DFT results

- AlSiGeTaO8 (I-4m2): PBE calculated E_gap 3.92 eV
- MgZn5O6 (P31m): HSE06@PBE calculated E_gap 2.98 eV
- ZrSSe (P3m1), sheet, 2 layers: optB88-vdW calculated E_gap 0.47 eV; vs measured: bulk ZrSSe (alloy, P-3m1): band gap = 1.32 eV (optical absorption)
- rock-salt PbSe (Fm-3m): HSE06 calculated E_gap 0.84 eV; vs measured: band gap = 0.27 eV (cubic, 300 K)
- ordered Sn0.5Si0.5O2 (P-421m): HSE03 calculated E_gap 3.68 eV
- H4MnO2Cl2 (C2/m): HSEsol (remark: not the ground state) calculated E_gap 4.89 eV
- Zn3SSe2 (Cmc21), (100) surface, 5.9 Å film: HSE06@PBE calculated E_gap 3.56 eV
- B1 AgCl, (001) surface plane, 14.0 Å film: HSE06@PBE calculated E_gap 2.50 eV; vs measured: bulk AgCl (Fm-3m): band gap = 3.2 eV (indirect)
- RuAs4 (P21/c), (010) surface plane, 5.1 Å film: r2SCAN calculated E_gap 0.00 eV
- Ga2Se3 (P6122), (0001) surface plane, 9.6 Å film: HSE06@PBE calculated E_gap 2.10 eV; vs measured: bulk Ga2Se3 (phase not stated): band gap = 1.9 eV
- rutile HfO2, (100) surface plane, 7.3 Å film: PBE calculated E_gap 3.75 eV; vs measured: bulk HfO2 (amorphous): band gap = 5.7 eV (electron energy loss spectroscopy)
- K2NaAlAs2 (Ibam): r2SCAN calculated E_gap 1.52 eV
- 4H-Ag (P63/mmc), (0001) surface plane, 11.8 Å film: LDA (VWN) calculated E_gap 0.00 eV; vs measured: bulk Ag (Fm-3m): band gap = 0 eV (a metal, no gap)
- BaHCl, (100) film, about 9 Å thick, with Ca for the outermost Ba: HSE06@PBE calculated E_gap 5.15 eV
- GeSnO4 (P21/c), (001) surface, 5.1 Å film: HSE06@PBE calculated E_gap 2.65 eV
- Pb3SeTe2 (I4/mmm): PBE0@PBE calculated E_gap 1.34 eV